CdHgSnS$_4$ (I$\bar{4}$) by GLLB-SC → m$_e$* 0.19 m₀
ZrGeO$_4$ (I$\bar{4}$m2), +3% isotropic strain within the (110) plane by SevenNet-0 (machine-learned potential) → cell volume per atom 13.3 Å³ per atom; vs experiment: unstrained ZrGeO4 (I41/a): volume = 10.41 Å³/atom (diffraction)
tetragonal LiInO$_2$ by HSE06@PBE → calculated band-gap energy 3.29 eV; vs experiment: band gap = 4.0 eV (tetragonal, powder, UV-vis diffuse reflectance)
CsLaTiNbO$_6$ (F$\bar{4}$3m) by LDA (VWN) → mean density of states in a window of roughly ±0.2 eV centred on E$_F$ 0.224 states/eV per atom
PbMgSeTe (R3m), pressure: 2 GPa by DFT (PBE) → cell volume per atom 27.4 Å³ per atom
Sn$_2$LaTaO$_6$ (R$\bar{3}$) by MACE-MPA-0+D3(BJ) (machine-learned potential) → cell volume per atom 15.5 Å³ per atom
InGaSnO5 (P2/m) by DFT (PBE) → shortest Sn–neighbor distance in the first coordination shell 2.024 Å, longest Sn–neighbour distance in the first coordination sphere 2.154 Å
WO$_3$ (Pm$\bar{3}$m), ε = +2% along [001], all other strain components zero by DFT (PBE) (remark: without LO-TO splitting) → highest-frequency Γ mode without LO–TO splitting 541 1/cm
h-BN (P6$_3$/mmc), +1.5% uniaxial strain parallel to [1$\bar{1}$00] by GFN1-xTB (tight binding) → strain energy 4.894 meV atom⁻¹, applied uniaxial stress (σ > 0 for tension) 11.32 GPa
WMoN$_2$ (P3m1), +2% isotropic strain within the (0001) plane by DFT (PBE) → cell volume per atom 10.5 Å³ per atom
W$_2$SnReS$_8$ (P3m1) by PBE+D3(BJ) → density ρ 6.957 g/cm³, mean nearest-neighbour (NN) spacing 2.446 Å, cell parameter a 3.279 Å, c lattice constant 23.81 Å, mean bond length between the Sn site and its 6 nearest neighbours 2.524 Å
MnNi$_4$Co$_5$ (P3m1), -3% uniaxial strain parallel to [1$\bar{1}$00] by DFT (PBEsol) → magnetic moment 0.91 μB per atom
Y$_3$NiB$_7$ (Cmcm) by DFT (PBE) → maximum site-projected spin moment 0.000 μB
CaTa2O6 (P42/mnm) by PW91+U → calculated smallest valence-to-conduction band gap at the same k-point 2.767 eV
NiSi2 (I4/mmm) by DFT (PBE) → cell volume per atom 12.9 Å³ per atom; vs experiment: NiSi2 (Fm-3m): volume = 13.17 Å³/atom (diffraction)
ZrSe2 (Fm-3m) by rSCAN → ⟨v$_F$⟩ 3.251 10⁵ m/s
Sr4AlSbO8 (C2/m) by PET-MAD-S 1.6 (machine-learned potential) → bulk modulus B$_0$ 123 GPa
CuAlTi$_2$O$_6$ (R3), -1.5% isotropic strain within the (0001) plane by DFT (r2SCAN) → cell volume per atom 9.6 Å³ per atom
Ge$_5$SSe$_2$Te$_2$ (P1) by SevenNet-l3i5 (machine-learned potential) → bulk modulus B$_0$ 28 GPa
Pb5Se3Te2 (C2/m), +0.5% biaxial strain in the (001) plane by PET-MAD-S 1.6 (machine-learned potential) → strain energy 0.375 meV atom⁻¹, average in-plane normal stress (+ tensile, − compressive) 0.370 GPa
MoSSe (P$\bar{6}$m2), -1.5% isotropic strain within the (0001) plane by PBE+D3(BJ) → hole effective mass m$_h$* harmonically averaged over directions 0.885 m₀, strain energy 7.093 meV atom⁻¹, average in-plane normal stress (+ tensile, − compressive) -3.983 GPa
CaAl2HfO6 (R32) by DFT (PBEsol) → cell volume per atom 9.8 Å³ per atom
GeC (P63/mmc) by GFN1-xTB (tight binding) (remark: doubtful: it relaxed to a cell whose proportions differ from the given one's by over 8%) → cell volume per atom 19.2 Å³ per atom
SrGeO$_3$ (R32), pressure: 5 GPa by rigid-ion Morse (force field) → lowest zone-centre optic mode frequency (negative when imaginary) 55.20 1/cm